LDA+U run on ZnTe (F-43m) finished: shear modulus (Hill average) = 26.32 GPa, Young's modulus (Hill average) = 68.22 GPa, elastic constant C11 = 78.46 GPa, elastic constant C12 = 44.45 GPa, elastic constant C44 = 35.26 GPa [lab value: shear modulus = 23 GPa (polycrystal, 298 K), Young's modulus = 60 GPa (polycrystal, 298 K), C11 = 71.5 GPa (cubic, single crystal, 298 K), C12 = 40.9 GPa (cubic), C44 = 31.15 GPa (cubic, single crystal, 298 K, constant E)]
PET-MAD-S 1.6 (machine-learned potential) run on Al2CS (R-3m, No. 166) finished: shear modulus (Hill average) = 117.6 GPa, Young's modulus (Hill average) = 276.3 GPa, elastic constant C11 = 338.9 GPa, elastic constant C12 = 39.97 GPa, elastic constant C13 = 34.78 GPa, elastic constant C33 = 378.5 GPa
PET-OMat-S (machine-learned potential) run on PdAg3Au2Sn2 (Pm, No. 6) finished: shear modulus (Hill average) = 18.83 GPa, Young's modulus (Hill average) = 52.77 GPa
EAM (force field) run on AlAgCu2 (P-3m1, No. 164) finished: shear modulus (Hill average) = 24.98 GPa, Young's modulus (Hill average) = 69.06 GPa, elastic constant C11 = 157.2 GPa, elastic constant C12 = 102.9 GPa, elastic constant C13 = 70.52 GPa, elastic constant C33 = 110.6 GPa
EAM (force field) run on TaW2Mo2 (Cm) finished: shear modulus (Hill average) = 121.2 GPa, Young's modulus (Hill average) = 315.2 GPa, Poisson's ratio (Hill average) = 0.300, longitudinal speed of sound in a polycrystal = 5.284 km/s, transverse speed of sound in a polycrystal = 2.825 km/s, elastic Debye temperature = 371.4 K
DFT-PBEsol run on Sc6AlN7 (C2/m) finished: shear modulus (Hill average) = 161.6 GPa, Young's modulus (Hill average) = 388.0 GPa
DFT-PBE run on ordered InP0.5As0.5 (P3m1, No. 156) finished: shear modulus (Hill average) = 27.13 GPa, Young's modulus (Hill average) = 69.54 GPa, elastic constant C11 = 91.89 GPa, elastic constant C12 = 38.25 GPa, elastic constant C13 = 27.56 GPa, elastic constant C33 = 107.6 GPa
PET-OMat-S (machine-learned potential) run on Au3PdSb (P2/m, No. 10) finished: shear modulus (Hill average) = 11.08 GPa, Young's modulus (Hill average) = 31.67 GPa
MACE-MPA-0 (machine-learned potential) run on Cs5Sr2As3 (I4/mmm, No. 139) finished: shear modulus (Hill average) = 11.01 GPa, Young's modulus (Hill average) = 27.28 GPa, elastic constant C11 = 31.65 GPa, elastic constant C12 = 14.39 GPa, elastic constant C13 = 8.60 GPa, elastic constant C33 = 31.06 GPa
MACE-MPA-0 (machine-learned potential) run on Ti3CN2 (P-3m1) finished: shear modulus (Hill average) = 194.2 GPa, Young's modulus (Hill average) = 471.3 GPa, elastic constant C11 = 525.1 GPa, elastic constant C12 = 138.5 GPa, elastic constant C13 = 158.6 GPa, elastic constant C33 = 503.6 GPa
DFT (LDA) run on fcc Al (remark: doubtful) finished: shear modulus (Hill average) = 37.91 GPa, Poisson's ratio (Hill average) = 0.305, longitudinal speed of sound in a polycrystal = 6.862 km/s, transverse speed of sound in a polycrystal = 3.631 km/s, elastic Debye temperature = 483.8 K [lab value: shear modulus = 25.5 GPa (293 K, 99.99% purity), Poisson's ratio = 0.345 (isotropic), longitudinal speed of sound = 6300 m/s (mean value), transverse speed of sound = 3.08 km/s (293 K, isotropic solid), Debye temperature = 420 K (fcc, approximate)]
PET-OMAD-S (machine-learned potential) run on CuAu-ordered In0.5Ga0.5Sb finished: shear modulus (Hill average) = 22.52 GPa, Young's modulus (Hill average) = 57.39 GPa, elastic constant C11 = 77.15 GPa, elastic constant C12 = 15.87 GPa, elastic constant C13 = 32.76 GPa, elastic constant C33 = 64.38 GPa
DFT-PBE run on ordered In0.75Al0.25Sb (P3m1, No. 156) (remark: doubtful) finished: shear modulus (Hill average) = 19.86 GPa, Young's modulus (Hill average) = 51.11 GPa, elastic constant C11 = 67.98 GPa, elastic constant C12 = 30.24 GPa, elastic constant C13 = 20.40 GPa, elastic constant C33 = 82.08 GPa
PET-OMat-S (machine-learned potential) run on ordered MoSi0.5Ge1.5 (Pm, No. 6) finished: shear modulus (Hill average) = 95.51 GPa, Young's modulus (Hill average) = 237.3 GPa, Poisson's ratio (Hill average) = 0.242, longitudinal speed of sound in a polycrystal = 6.019 km/s, transverse speed of sound in a polycrystal = 3.511 km/s, elastic Debye temperature = 463.6 K
SevenNet-l3i5 (machine-learned potential) run on Cu2ScAlO4 (C2/m) finished: shear modulus (Hill average) = 53.79 GPa, Young's modulus (Hill average) = 143.9 GPa
PET-OMat-S (machine-learned potential) run on ordered Sn0.25Si1.25Ge0.5C (P3m1, No. 156) finished: shear modulus (Hill average) = 56.83 GPa, Young's modulus (Hill average) = 147.4 GPa, elastic constant C11 = 187.3 GPa, elastic constant C12 = 66.76 GPa, elastic constant C13 = 82.95 GPa, elastic constant C33 = 271.1 GPa
PET-OMAD-S (machine-learned potential) run on NiSi2 (Fm-3m, No. 225) finished: shear modulus (Hill average) = 49.16 GPa, Young's modulus (Hill average) = 133.4 GPa, elastic constant C11 = 215.5 GPa, elastic constant C12 = 125.3 GPa, elastic constant C44 = 52.08 GPa
r2SCAN+rVV10 run on Se (P3121) finished: shear modulus (Hill average) = 11.36 GPa, Young's modulus (Hill average) = 28.82 GPa, elastic constant C11 = 22.61 GPa, elastic constant C12 = 8.48 GPa, elastic constant C13 = 21.40 GPa [lab value: shear modulus = 9 GPa, Young's modulus = 24 GPa, C11 = 18.6 GPa (trigonal, single crystal, 298 K), C12 = 7.3 GPa (trigonal, single crystal, 298 K), C13 = 20.2 GPa (at room temperature, on a single crystal)]
revPBE run on ordered AgTa0.5Nb0.5O3 (Amm2, No. 38) finished: shear modulus (Hill average) = 10.76 GPa, Young's modulus (Hill average) = 30.33 GPa
PET-OMAD-S (machine-learned potential) run on Ga2NP (P3m1, No. 156), with the lattice vectors of Al2NP finished: shear modulus (Hill average) = 53.71 GPa, Young's modulus (Hill average) = 141.0 GPa, elastic constant C11 = 188.3 GPa, elastic constant C12 = 85.60 GPa, elastic constant C13 = 81.25 GPa, elastic constant C33 = 266.4 GPa
DFT (LDA) run on CdCl2-type NiCl2 (R-3m) finished: shear modulus (Hill average) = 18.43 GPa, Young's modulus (Hill average) = 47.92 GPa, elastic constant C11 = 115.9 GPa, elastic constant C12 = 38.72 GPa, elastic constant C13 = 17.58 GPa, elastic constant C33 = 39.19 GPa
GFN1-xTB (tight binding) run on 3R-WSe2 finished: shear modulus (Hill average) = 39.40 GPa, Young's modulus (Hill average) = 95.01 GPa, elastic constant C11 = 183.5 GPa, elastic constant C12 = 25.00 GPa, elastic constant C13 = 13.80 GPa [lab value: WSe2 (P63/mmc): Young's modulus = 258.6 GPa (monolayer)]
PET-OMat-S (machine-learned potential) run on CoCu (Imma, No. 74) finished: shear modulus (Hill average) = 68.41 GPa, Young's modulus (Hill average) = 181.0 GPa, highest zone-centre vibration of the computed cell = 281.6 cm⁻¹, energy relative to the R-3m order = 17.27 meV/atom, Poisson's ratio (Hill average) = 0.323, longitudinal speed of sound in a polycrystal = 5.398 km/s
DFT-PBEsol run on wurtzite AlP (P6_3mc, No. 186) finished: shear modulus (Hill average) = 44.05 GPa, Young's modulus (Hill average) = 113.1 GPa, elastic constant C11 = 152.0 GPa, elastic constant C12 = 61.28 GPa, elastic constant C13 = 45.94 GPa
PET-OMAD-S (machine-learned potential) run on CsCdSb (P4/nmm, No. 129) finished: shear modulus (Hill average) = 11.47 GPa, Young's modulus (Hill average) = 28.38 GPa, elastic constant C11 = 38.48 GPa, elastic constant C12 = 6.59 GPa, elastic constant C13 = 12.08 GPa, elastic constant C33 = 24.97 GPa
PET-OMat-S (machine-learned potential) run on ordered Sn0.2Si0.8C (R3m, No. 160) finished: shear modulus (Hill average) = 151.7 GPa, Young's modulus (Hill average) = 355.0 GPa, elastic constant C11 = 387.7 GPa, elastic constant C12 = 85.50 GPa, elastic constant C13 = 50.59 GPa, elastic constant C33 = 467.7 GPa
PET-MAD-S 1.6+D3(BJ) (machine-learned potential) run on YScN2 (P-1) finished: shear modulus (Hill average) = 137.2 GPa, Young's modulus (Hill average) = 321.8 GPa, highest zone-centre vibration of the computed cell = 636.3 cm⁻¹, energy relative to the C2/m order = 6.089 meV/atom
PET-MAD-S 1.6 (machine-learned potential) run on ZrWMo4N6 (P3m1) finished: shear modulus (Hill average) = 171.5 GPa, Young's modulus (Hill average) = 430.9 GPa, elastic constant C11 = 445.8 GPa, elastic constant C12 = 189.1 GPa, elastic constant C13 = 206.5 GPa, elastic constant C33 = 584.5 GPa
EAM (force field) run on Fe2Co2Pd3 (I4mm, No. 107) finished: shear modulus (Hill average) = 54.76 GPa, Young's modulus (Hill average) = 149.1 GPa, elastic constant C11 = 255.6 GPa, elastic constant C12 = 124.3 GPa, elastic constant C13 = 166.2 GPa, elastic constant C33 = 193.6 GPa
PET-MAD-S 1.6 (machine-learned potential) run on ordered Hg0.8Zn0.2Se (I-4m2, No. 119) finished: shear modulus (Hill average) = 16.32 GPa, Young's modulus (Hill average) = 44.06 GPa, elastic constant C11 = 73.48 GPa, elastic constant C12 = 28.12 GPa, elastic constant C13 = 43.52 GPa, elastic constant C33 = 65.14 GPa
SevenNet-l3i5 (machine-learned potential) run on Ti4NbN5 (C2/m, No. 12) finished: shear modulus (Hill average) = 132.2 GPa, Young's modulus (Hill average) = 346.9 GPa, Poisson's ratio (Hill average) = 0.312, longitudinal speed of sound in a polycrystal = 9.013 km/s, transverse speed of sound in a polycrystal = 4.707 km/s, elastic Debye temperature = 731.0 K
MACE-MPA-0 (machine-learned potential) run on ordered In0.25Ga0.5Al0.25Sb (P1, No. 1), ordered P1 structure with 67% unlike-atom pairs finished: shear modulus (Hill average) = 23.01 GPa, Young's modulus (Hill average) = 59.40 GPa, highest zone-centre vibration of the computed cell = 291.6 cm⁻¹, energy relative to the Cm order = 0.181 meV/atom, Poisson's ratio (Hill average) = 0.291, Vickers hardness (empirical estimate) = 3.474 GPa